DFT results

When monazite-(Nd) (NdPO4) is calculated with r2SCAN, the highest lattice vibrational frequency is 1175 1/cm, the highest LO phonon frequency at Γ is 1175 1/cm, the average phonon frequency ⟨ω⟩ is 469 1/cm, the Debye temperature θ_D from the average phonon frequency is 900 K, the maximum phonon gap width Δω_max is 302 1/cm and the vibrational energy at 0 K is 87.3 meV/atom.

We ran r²SCAN+U on F4 Mn1 Zn1 (space group P21/c) and found that its highest lattice vibrational frequency is 503 1/cm, its average phonon frequency ⟨ω⟩ is 247 1/cm, its Debye temperature θ_D from the average phonon frequency is 475 K, its maximum phonon gap width Δω_max is 0 1/cm, its vibrational energy at 0 K is 46.0 meV/atom and its constant-volume specific heat capacity at 298 K is 0.665 J/g·K.

When Cu2 K2 S4 Th1 (space group C2/m) is calculated with r2SCAN, the highest lattice vibrational frequency is 312 1/cm, the average phonon frequency ⟨ω⟩ is 159 1/cm, the Debye temperature θ_D from the average phonon frequency is 305 K, the maximum phonon gap width Δω_max is 11 1/cm, the vibrational energy at 0 K is 29.5 meV/atom and the constant-volume specific heat capacity at 298 K is 0.374 J/g·K.

We ran r²SCAN+rVV10 on Ge1 In1 S3 (space group P-31m) and found that its highest lattice vibrational frequency is 415 1/cm, its highest LO phonon frequency at Γ is 415 1/cm, its average phonon frequency ⟨ω⟩ is 213 1/cm, its Debye temperature θ_D from the average phonon frequency is 408 K, its maximum phonon gap width Δω_max is 43 1/cm and its vibrational energy at 0 K is 39.6 meV/atom.

When O6 Pu1 Tl1 V1 (space group C2) is calculated with r2SCAN, the highest lattice vibrational frequency is 944 1/cm and the highest LO phonon frequency at Γ is 944 1/cm.

We ran r2SCAN on Mo5As4 (space group I4/m) and found that its highest lattice vibrational frequency is 323 1/cm, its average phonon frequency ⟨ω⟩ is 197 1/cm, its Debye temperature θ_D from the average phonon frequency is 378 K, its maximum phonon gap width Δω_max is 0 1/cm, its vibrational energy at 0 K is 36.7 meV/atom and its constant-volume specific heat capacity at 298 K is 0.266 J/g·K.

We ran r²SCAN+rVV10 on FrBr2 (space group I4/mmm) and found that its highest lattice vibrational frequency is 218 1/cm, its average phonon frequency ⟨ω⟩ is 70 1/cm, its Debye temperature θ_D from the average phonon frequency is 134 K, its maximum phonon gap width Δω_max is 70 1/cm, its vibrational energy at 0 K is 13.0 meV/atom and its constant-volume specific heat capacity at 298 K is 0.193 J/g·K.

We ran r2SCAN on Ba5 O9 Pt2 (space group P321) and found that its highest lattice vibrational frequency is 604 1/cm, its average phonon frequency ⟨ω⟩ is 268 1/cm, its Debye temperature θ_D from the average phonon frequency is 513 K, its maximum phonon gap width Δω_max is 18 1/cm, its vibrational energy at 0 K is 49.7 meV/atom and its constant-volume specific heat capacity at 298 K is 0.276 J/g·K.

We ran r2SCAN on In3 S6 Y1 (space group P21/m) and found that its highest lattice vibrational frequency is 346 1/cm, its highest LO phonon frequency at Γ is 345 1/cm, its average phonon frequency ⟨ω⟩ is 188 1/cm, its Debye temperature θ_D from the average phonon frequency is 361 K, its maximum phonon gap width Δω_max is 6 1/cm and its vibrational energy at 0 K is 35.0 meV/atom.

We ran r²SCAN+rVV10 on Cu1 H2 O6 Se2 (space group P21/c) and found that its highest lattice vibrational frequency is 3096 1/cm, its highest LO phonon frequency at Γ is 3096 1/cm, its average phonon frequency ⟨ω⟩ is 590 1/cm, its Debye temperature θ_D from the average phonon frequency is 1132 K, its maximum phonon gap width Δω_max is 1713 1/cm and its vibrational energy at 0 K is 109.8 meV/atom.

We ran r2SCAN on BaLu2O4 (space group Cmcm) and found that its highest lattice vibrational frequency is 607 1/cm, its highest LO phonon frequency at Γ is 607 1/cm, its average phonon frequency ⟨ω⟩ is 269 1/cm, its Debye temperature θ_D from the average phonon frequency is 517 K, its maximum phonon gap width Δω_max is 14 1/cm and its vibrational energy at 0 K is 50.1 meV/atom.

We ran r2SCAN on S4 Ta3 (space group P63/m) and found that its highest lattice vibrational frequency is 393 1/cm, its average phonon frequency ⟨ω⟩ is 233 1/cm, its Debye temperature θ_D from the average phonon frequency is 447 K, its maximum phonon gap width Δω_max is 88 1/cm, its vibrational energy at 0 K is 43.3 meV/atom and its constant-volume specific heat capacity at 298 K is 0.230 J/g·K.

We ran r2SCAN on K1 Mg1 P1 (space group P4/nmm) and found that its highest lattice vibrational frequency is 366 1/cm, its highest LO phonon frequency at Γ is 365 1/cm, its average phonon frequency ⟨ω⟩ is 194 1/cm, its Debye temperature θ_D from the average phonon frequency is 372 K, its maximum phonon gap width Δω_max is 0 1/cm and its vibrational energy at 0 K is 36.1 meV/atom.

We ran r2SCAN on Sc2Zr5O13 (space group R3) and found that its highest lattice vibrational frequency is 760 1/cm, its highest LO phonon frequency at Γ is 755 1/cm, its average phonon frequency ⟨ω⟩ is 367 1/cm, its Debye temperature θ_D from the average phonon frequency is 705 K, its maximum phonon gap width Δω_max is 15 1/cm and its vibrational energy at 0 K is 68.3 meV/atom.

We ran r2SCAN on BaSr3Sn2 (space group Pmc21) and found that its highest lattice vibrational frequency is 144 1/cm, its highest LO phonon frequency at Γ is 144 1/cm, its average phonon frequency ⟨ω⟩ is 86 1/cm, its Debye temperature θ_D from the average phonon frequency is 165 K, its maximum phonon gap width Δω_max is 0 1/cm and its vibrational energy at 0 K is 16.0 meV/atom.

We ran r2SCAN on N3 Nb1 Sr2 (space group C2/c) and found that its highest lattice vibrational frequency is 916 1/cm, its highest LO phonon frequency at Γ is 916 1/cm, its average phonon frequency ⟨ω⟩ is 305 1/cm, its Debye temperature θ_D from the average phonon frequency is 585 K, its maximum phonon gap width Δω_max is 122 1/cm and its vibrational energy at 0 K is 56.8 meV/atom.

We ran r²SCAN+rVV10 on C12H16Br2N2Na2O7S2 (space group C2) and found that its highest lattice vibrational frequency is 3718 1/cm and its highest LO phonon frequency at Γ is 3718 1/cm.

When In1 La1 O3 (space group P21/m) is calculated with r2SCAN, the highest lattice vibrational frequency is 654 1/cm, the highest LO phonon frequency at Γ is 654 1/cm, the average phonon frequency ⟨ω⟩ is 287 1/cm, the Debye temperature θ_D from the average phonon frequency is 550 K, the maximum phonon gap width Δω_max is 0 1/cm and the vibrational energy at 0 K is 53.3 meV/atom.

We ran r²SCAN+rVV10 on Ba2YInS5 (space group Cmc21) and found that its highest lattice vibrational frequency is 359 1/cm, its highest LO phonon frequency at Γ is 359 1/cm, its average phonon frequency ⟨ω⟩ is 172 1/cm, its Debye temperature θ_D from the average phonon frequency is 329 K, its maximum phonon gap width Δω_max is 7 1/cm and its vibrational energy at 0 K is 31.9 meV/atom.

When Ag1 Cu1 O4 V1 (space group I-4) is calculated with r2SCAN, the highest lattice vibrational frequency is 823 1/cm, the highest LO phonon frequency at Γ is 809 1/cm, the average phonon frequency ⟨ω⟩ is 330 1/cm, the Debye temperature θ_D from the average phonon frequency is 633 K, the maximum phonon gap width Δω_max is 249 1/cm and the vibrational energy at 0 K is 61.4 meV/atom. In experiments on Ag1 Cu1 O4 V1 (orthorhombic, Pnma), the Debye temperature is 342 K (powder, calorimetric, relaxation calorimetry).

We ran r2SCAN on AgPSe (space group Pnma) (remark: has imaginary modes; may be too low, without LO-TO splitting) and found that its highest lattice vibrational frequency is 432 1/cm.

When Ba3 Fe1 S5 (space group Pnma) is calculated with r²SCAN+rVV10, the highest lattice vibrational frequency is 416 1/cm.

When BaV10O15 (space group Cmce) is calculated with r²SCAN+U, the highest lattice vibrational frequency is 663 1/cm, the highest LO phonon frequency at Γ is 663 1/cm, the average phonon frequency ⟨ω⟩ is 374 1/cm, the Debye temperature θ_D from the average phonon frequency is 718 K, the maximum phonon gap width Δω_max is 0 1/cm and the vibrational energy at 0 K is 69.6 meV/atom.

When fibrous red phosphorus (P) is calculated with r²SCAN+rVV10, the highest lattice vibrational frequency is 476 1/cm, the average phonon frequency ⟨ω⟩ is 295 1/cm, the Debye temperature θ_D from the average phonon frequency is 566 K, the maximum phonon gap width Δω_max is 35 1/cm, the vibrational energy at 0 K is 54.9 meV/atom and the constant-volume specific heat capacity at 298 K is 0.666 J/g·K. Experimentally, P (red) has a Debye temperature of 325 K (0 K).

When Ir1 O4 Sc1 (space group P21/c) is calculated with r2SCAN (remark: may be too low, without LO-TO splitting), the highest lattice vibrational frequency is 709 1/cm.

When K2 Mo1 O2 S2 (space group C2/c) is calculated with r²SCAN+rVV10, the highest lattice vibrational frequency is 909 1/cm, the highest LO phonon frequency at Γ is 909 1/cm, the average phonon frequency ⟨ω⟩ is 253 1/cm, the Debye temperature θ_D from the average phonon frequency is 486 K, the maximum phonon gap width Δω_max is 339 1/cm and the vibrational energy at 0 K is 47.1 meV/atom.

We ran r2SCAN on chalcopyrite ZnSnN2 and found that its highest lattice vibrational frequency is 690 1/cm, its highest LO phonon frequency at Γ is 686 1/cm, its average phonon frequency ⟨ω⟩ is 358 1/cm, its Debye temperature θ_D from the average phonon frequency is 686 K, its maximum phonon gap width Δω_max is 165 1/cm and its vibrational energy at 0 K is 66.5 meV/atom.

We ran r²SCAN+rVV10 on Br1 Mn1 S2 Sb1 (space group C2/m) and found that its highest lattice vibrational frequency is 335 1/cm and its highest LO phonon frequency at Γ is 335 1/cm.

When Cu2 O5 Sr3 (space group Immm) is calculated with r2SCAN, the highest lattice vibrational frequency is 566 1/cm, the highest LO phonon frequency at Γ is 566 1/cm, the average phonon frequency ⟨ω⟩ is 265 1/cm, the Debye temperature θ_D from the average phonon frequency is 509 K, the maximum phonon gap width Δω_max is 0 1/cm and the vibrational energy at 0 K is 49.4 meV/atom.

We ran r²SCAN+rVV10 on ordered W0.5Mo0.5Se2 (space group P-6m2) and found that its highest lattice vibrational frequency is 355 1/cm, its highest LO phonon frequency at Γ is 355 1/cm, its average phonon frequency ⟨ω⟩ is 197 1/cm, its Debye temperature θ_D from the average phonon frequency is 379 K, its maximum phonon gap width Δω_max is 0 1/cm and its vibrational energy at 0 K is 36.7 meV/atom.

We ran r²SCAN+U on F3 Mn1 (space group C2/c) and found that its highest lattice vibrational frequency is 679 1/cm, its highest LO phonon frequency at Γ is 679 1/cm, its average phonon frequency ⟨ω⟩ is 293 1/cm, its Debye temperature θ_D from the average phonon frequency is 563 K, its maximum phonon gap width Δω_max is 0 1/cm and its vibrational energy at 0 K is 54.5 meV/atom.

We ran r2SCAN on CuPt-type In0.5Ga0.5P and found that its highest lattice vibrational frequency is 380 1/cm, its highest LO phonon frequency at Γ is 380 1/cm, its average phonon frequency ⟨ω⟩ is 225 1/cm, its Debye temperature θ_D from the average phonon frequency is 431 K, its maximum phonon gap width Δω_max is 77 1/cm and its vibrational energy at 0 K is 41.8 meV/atom. Experiment gives In0.5Ga0.5P (R3m) a zone-centre LO phonon of 380 cm⁻¹ (film, GaP-like LO mode, spontaneously ordered alloy, approximate, Raman scattering).